Simulation summary

Crystal; Space group; Case; Theory; Remark; Result; experiment
CsSbSe2; P21/c; -; r2SCAN+rVV10; -; formation energy per atom -0.8 eV atom⁻¹; -
RbBe2(BO3)F2; R32; -; DFT-HSE06; -; total magnetic moment per atom 0.0 μB per atom; -
orthorhombic cesium aluminum iodide CsAlI4; Pnma, #62; -; r2SCAN+rVV10; -; total magnetic moment per atom 0.0 μB per atom; -
rhombohedral CrCl3; -; -; r2SCANh; -; "r2SCANh band gap 3.55 eV; difference between the direct and fundamental band gaps (r2SCANh) 0.06 eV"; optical gap 1.76 eV (single crystal, low-temperature absorbance)
tetragonal zinc manganese selenide ZnMn2Se4; I-4, #82; -; DFT-r2SCAN; -; "largest site-resolved magnetic moment 3.92 μ_B; magnetization 0.54 T; Fermi-level spin polarization magnitude 100 %; E(lowest non-FM order) − E(FM) 96 meV per magnetic atom"; -
tetragonal chromium titanium oxide CrTi2O6; P42/mnm, #136; -; DFT-PBE; -; E(lowest non-FM order) − E(FM) 1.1 meV per magnetic atom; -
cubic lithium copper hafnium selenide LiCu3HfSe4; P-43m, #215; -; DFT-r2SCAN; -; formation energy per atom -0.8 eV atom⁻¹; -
orthorhombic tungsten cobalt silicide WCoSi; Pnma, #62; -; DFT-r2SCAN; -; "largest site-resolved magnetic moment 0.32 μ_B; magnetization 0.00 T; Fermi-level spin polarization magnitude 0.0 %; E(lowest non-FM order) − E(FM) -2 meV per magnetic atom"; -
Sn2SiO4; C2/c; -; r2SCAN+U; -; formation energy per atom -2.1 eV atom⁻¹; -
monoclinic Y3Ni2Ge3Si; Cm, #8; -; DFT-r2SCAN; -; "theoretical density 6.28 g cm⁻³; energy relative to the most stable decomposition products 41 meV atom⁻¹; atomization energy per atom 5.05 eV atom⁻¹; density of states at the Fermi level 0.44 per eV per atom"; -
monoclinic manganese gold selenide MnAuSe4; P2/m, #10; -; DFT-r2SCAN; the magnetic order is undecided; total magnetic moment per atom 0.7 μB per atom; -
tetragonal lanthanum bismuth telluride LaBiTe; P4/nmm, #129; -; r2SCAN+rVV10; -; calculated Eg 0.0 eV; -
Li5BiI2; P63mc; -; r2SCAN+rVV10; -; calculated Eg (direct) 1.67 eV; -
orthorhombic AlSbO4; P21212, #18; -; DFT-PBE; -; formation energy per atom -2.0 eV atom⁻¹; -
monoclinic barium strontium oxide BaSr4O5; C2/m, #12; -; HSEsol; -; total magnetic moment per atom 0.0 μB per atom; -
rhombohedral sodium iron scandium oxide Na2FeScO4; R-3m, #166; -; r2SCAN+U; the magnetic order is undecided; "largest site-resolved magnetic moment 4.04 μ_B; magnetization 0.65 T; E(lowest non-FM order) − E(FM) 0.0 meV per magnetic atom"; -
monoclinic intermetallic Pt5Ga2; C2/m, #12; -; DFT-PBE; -; total magnetic moment per atom 0.0 μB per atom; -
orthorhombic intermetallic MgNi11; Immm, #71; -; DFT-r2SCAN; -; "theoretical density 8.49 g cm⁻³; energy relative to the most stable decomposition products 46 meV atom⁻¹; atomization energy per atom 4.40 eV atom⁻¹; density of states at the Fermi level 1.07 per eV per atom"; -
orthorhombic lanthanum europium uranium nitride LaEu2UN4; Fmm2, #42; -; DFT-r2SCAN; -; "G-modulus 61 GPa; Young's modulus 157 GPa"; -
Na2CoGeO4; Pc; -; DFT-PBE; -; formation energy per atom -1.5 eV atom⁻¹; -
triclinic nickel iron niobium oxide Ni3Fe3Nb2O12; P1, #1; -; DFT-r2SCAN; -; cell volume per atom 10 A^3/atom; -
orthorhombic HoScO2Br2; Pmmn, #59; -; r2SCAN+rVV10; -; cell volume per atom 20 A^3/atom; -
hexagonal lead mercury fluoride Pb2HgF6; P-62m, #189; -; DFT-HSE06; -; calculated Eg 3.7 eV; -
tetragonal Re2SiC2; I4/mmm, #139; -; DFT-r2SCAN; -; cell volume per atom 11 A^3/atom; -
orthorhombic Y2B3C5; Pmc21, #26; -; DFT-PBE; -; total magnetic moment per atom 0.0 μB per atom; -
triclinic lithium mercury vanadium oxide LiHgVO4; P1, #1; -; DFT-r2SCAN; -; "theoretical density 5.37 g cm⁻³; energy relative to the most stable decomposition products 15 meV atom⁻¹; atomization energy per atom 4.50 eV atom⁻¹"; -
hexagonal cesium cobalt chloride CsCoCl3; P63/mmc, #194; -; DFT-PBE; -; "largest site-resolved magnetic moment 2.49 μ_B; magnetization 0.00 T; Fermi-level spin polarization magnitude 0.0 %"; ordered moment 3.11 μB (single crystal, for Co, neutron diffraction)
hexagonal manganese bismuth antimonide Mn2BiSb; P63/mmc, #194; -; DFT-r2SCAN; -; cell volume per atom 23 A^3/atom; -
orthorhombic barium thorium oxide Ba2ThO4; Cmce, #64; -; DFT-r2SCAN; -; cell volume per atom 20 A^3/atom; -
orthorhombic plutonium fluoride PuF4; Ccc2, #37; metal: Na; DFT-r2SCAN; -; "reduction limit V_red (vs. Na) 3.71 V; theoretical Na capacity of the first reduction plateau 28 mAh/g"; -
CePt; Cmcm; -; DFT-PBE; -; "G-modulus 22.3 GPa; Young's modulus 62 GPa"; -
rhombohedral intermetallic Y3Pd2; R-3, #148; -; DFT-r2SCAN; -; "theoretical density 6.50 g cm⁻³; energy relative to the most stable decomposition products 10 meV atom⁻¹; atomization energy per atom 4.84 eV atom⁻¹; density of states at the Fermi level 1.03 per eV per atom"; -